## HgSc2SiO6 (C2/c, No. 15)
r2SCAN+rVV10 results
E_form: -2.90 eV atom⁻¹

## Ni2Cr2Se5 (I4/mmm, No. 139)
r2SCAN+rVV10 results
E_form: -0.37 eV atom⁻¹

## Si2S5 (P2/c, No. 13)
r2SCAN+rVV10 results
E_form: -0.56 eV atom⁻¹

## La2ZnRhSe6 (R-3m, No. 166)
r2SCAN+rVV10 results
E_form: -1.16 eV atom⁻¹

## Cr2FeP3 (Pnma, No. 62)
r2SCAN meta-GGA results
E_form: -0.47 eV atom⁻¹

## Ba2Al2Se5 (C2/c)
r2SCAN+rVV10 results
E_form: -1.71 eV atom⁻¹

## Li6AlCl9 (P-31m)
r2SCAN+rVV10 results
E_form: -2.04 eV atom⁻¹

## Zn3Al2SiO8 (C2/m, No. 12)
r2SCAN meta-GGA results
E_form: -2.51 eV atom⁻¹

## VCu3P2 (P2_1, No. 4)
r2SCAN meta-GGA results
E_form: -0.31 eV atom⁻¹

## GaTi3N4 (Pm)
r2SCAN meta-GGA results
E_form: -1.43 eV atom⁻¹

## RhZn3As3 (P2_1/m, No. 11)
r2SCAN+rVV10 results
E_form: -0.25 eV atom⁻¹

## BaInAlSi (P1, No. 1)
r2SCAN meta-GGA results
E_form: -0.40 eV atom⁻¹

## SrCr3Ga5 (P4/nmm, No. 129)
r2SCAN meta-GGA results
E_form: -0.24 eV atom⁻¹

## TiCoZnSb2 (R3m, No. 160)
r2SCAN+rVV10 results
E_form: -0.24 eV atom⁻¹

## CuAsS (Imm2, No. 44)
r2SCAN meta-GGA results
E_form: -0.17 eV atom⁻¹
measured: CuAsS (Pnma): formation enthalpy = -64.11 kJ/mol (298 K, EMF with Cu+ solid electrolyte)

## BaCo2GeO6 (P-1)
r2SCAN+U results
E_form: -1.88 eV atom⁻¹

## NbCrCo2 (P3m1, No. 156)
r2SCAN meta-GGA results
E_form: 0.03 eV atom⁻¹

## MnCoIr2 (C2/m, No. 12)
r2SCAN meta-GGA results
E_form: -0.16 eV atom⁻¹

## Ca2ScOsO6 (P2_1/c, No. 14)
r2SCAN meta-GGA results
E_form: -2.79 eV atom⁻¹

## MgTa (P4/nmm, No. 129)
r2SCAN meta-GGA results
E_form: 0.02 eV atom⁻¹

## Fe11CuAl22 (P4mm, No. 99)
r2SCAN meta-GGA results
E_form: -0.24 eV atom⁻¹

## WMo4Fe (P4/mmm)
r2SCAN meta-GGA results
E_form: 0.09 eV atom⁻¹

## ruthenium diantimonide (RuSb2) (Pa-3, No. 205)
r2SCAN+rVV10 results
E_form: 0.04 eV atom⁻¹
measured: RuSb2 (Pnnm): formation enthalpy = -50.4 kJ/mol (give or take 0.016, by direct synthesis calorimetry)

## Sr3VO5 (I-42d, No. 122)
r2SCAN+U results
E_form: -3.00 eV atom⁻¹

## Sc4Sn7Sb4S24 (C2/m, No. 12)
HSE06+D3 results
E_form: -0.83 eV atom⁻¹

## AgSbS2 (C2/c)
r2SCAN meta-GGA results
E_form: -0.23 eV atom⁻¹
measured: AgSbS2 (phase not stated): formation enthalpy = -103 kJ/mol (298 K, EMF)

## In2GeSe2 (P3m1)
r2SCAN+rVV10 results
E_form: -0.52 eV atom⁻¹

## LiNiO2 (P21/c)
r2SCAN+U results
E_form: -1.51 eV atom⁻¹
measured: LiNiO2 (R-3m): formation enthalpy = -593.2 kJ/mol (powder, 298 K, high-temperature oxide melt drop solution calorimetry)

## Ti4NbN4 (I4/m, No. 87)
r2SCAN meta-GGA results
E_form: -1.71 eV atom⁻¹

## MgWMo2Se6 (C2/c, No. 15)
r2SCAN+rVV10 results
E_form: -0.75 eV atom⁻¹

## CuCdAlTe3 (P222_1, No. 17), spin-unpolarized
r2SCAN+rVV10 results
E_form: -0.42 eV atom⁻¹

## strontium oxide (SrO) (P6_3/mmc, No. 194), spin-unpolarized
r2SCAN meta-GGA results
E_form: -2.89 eV atom⁻¹
measured: SrO (NaCl type, Fm-3m): formation enthalpy = -592 kJ/mol (298 K)